Calculated properties

Calculations on Sc$_{2}$SnS$_{4}$ (C2/m, monoclinic) with PET-OMat-S (machine-learned potential) yield a volume of 23.8 Å³ per atom.

Calculations on Hf$_{2}$MoAl$_{3}$ (R-3m, rhombohedral) with DFT (r2SCAN) yield a volume of 17.4 Å³ per atom.

Calculations on AgAlO$_{2}$ (P6$_{3}$/mmc, hexagonal) (+2% biaxial strain parallel to (0001)) with DFT-PBEsol yield a volume of 11.3 Å³ per atom. Experiment gives unstrained AgAlO2 (P63/mmc) a volume of 11.09 Å³/atom (diffraction).

With DFT-PBEsol, we obtain for Cu$_{4}$Pt (C2/m, monoclinic) (remark: doubtful: it relaxed to a cell whose proportions differ from the given one's by over 8%) a volume of 12.2 Å³ per atom.

Calculations on AgAlSiTe4 (I-4) with DFT (LDA) yield a volume of 28.7 Å³ per atom.

With DFT-PBEsol, we obtain for Ru2TiAl3 (Amm2) (remark: doubtful: it relaxed to a cell whose proportions differ from the given one's by over 8%) a volume of 14.1 Å³ per atom.

Calculations on MnAu (P4/mmm, tetragonal) with DFT-PBEsol yield a volume of 15.4 Å³ per atom.

With DFT (r2SCAN), we obtain for Sc$_{3}$N$_{2}$ (R-3m, rhombohedral) a volume of 14.3 Å³ per atom.

Calculations on Mg$_{2}$BiPO$_{6}$ (Cmcm, orthorhombic) with SevenNet-l3i5 (machine-learned potential) yield a volume of 12.8 Å³ per atom. Experiment gives Mg2BiPO6 (Pnma) a volume of 12.25 Å³/atom (diffraction).

With EAM (force field), we obtain for Zr8Co2NiPt (P422) a volume of 18.8 Å³ per atom.

Calculations on YCuP (P-62m, hexagonal) with DFT (r2SCAN) yield a volume of 17.3 Å³ per atom.

With hybrid DFT (HSE06), we obtain for SrMg$_{2}$Sn$_{2}$ (I4/mmm, tetragonal) (uniaxial strain ∥ [110]: +2.4%) a volume of 28.5 Å³ per atom.

Calculations on Hg$_{3}$Se$_{2}$Te (Imm2, orthorhombic) with hybrid DFT (HSE06) yield a volume of 31.4 Å³ per atom.

Calculations on RuB2-type OsB$_{2}$ with DFT-PBEsol yield a volume of 9.1 Å³ per atom. In experiments on it, the volume is 9.14 Å³/atom (diffraction).

Calculations on Sc$_{3}$CdGa$_{2}$ (P4/mmm, tetragonal) with hybrid DFT (HSE06) yield a volume of 19.8 Å³ per atom.

With r2SCAN+rVV10, we obtain for Sc$_{3}$BiSeTe$_{5}$ (Cm, monoclinic) a volume of 30.3 Å³ per atom.